Computed values

HSE06@PBE run on chalcopyrite BeSiN2 (I-42d), -1.6% uniaxial strain along [001] finished: calculated bandgap = 4.70 eV
r2SCAN meta-GGA run on Ge6Sn2Se7Te (No. 6), (001)-plane biaxial strain: +1.5% finished: E_strained − E_unstrained = 2.923 meV/atom, mean biaxial stress (tension positive) = 1.279 GPa
PBE+D3(BJ) run on ZB GaAs, +3% uniaxial deformation along [110], cell otherwise fixed finished: E_strained − E_unstrained = 7.941 meV/atom, uniaxial stress (tension positive) = 3.607 GPa
DFT (PBEsol) run on Bi2PrO4I (No. 123), -1% strain applied along the [100] axis finished: atomic volume = 18.5 Å³/atom; vs experiment: unstrained Bi2PrO4I (P4/mmm): volume = 18.94 Å³/atom (diffraction)
WC run on PtPdTe2 (No. 47) finished: density of electronic states g(E) within roughly 0.2 eV on either side of the Fermi level = 0.190 states/eV per atom, mean Fermi speed = 5.227 10⁵ m/s
DFT (PBEsol) run on SnIn (No. 194) finished: C13 = 41.65 GPa, C33 = 65.81 GPa, C44 = 14.71 GPa, Poisson's ratio from the Hill-averaged bulk and shear moduli = 0.411, polycrystalline longitudinal sound velocity = 2.907 km/s, speed of sound (shear waves, polycrystal) = 1.128 km/s
DFT (PBE) run on NiCoRuSi6 (No. 156) (remark: doubtful: it includes the strain energy of another functional's geometry) finished: ΔHf = -0.36 eV atom⁻¹
GFN1-xTB (tight binding) run on TiO2 (No. 227), (001)-plane biaxial strain: -1.2% (remark: doubtful) finished: hole effective mass (harmonic mean over directions) = 2.254 m₀; vs experiment: unstrained TiO2 (anatase, I41/amd): hole mass = 0.8 m_e (298 K)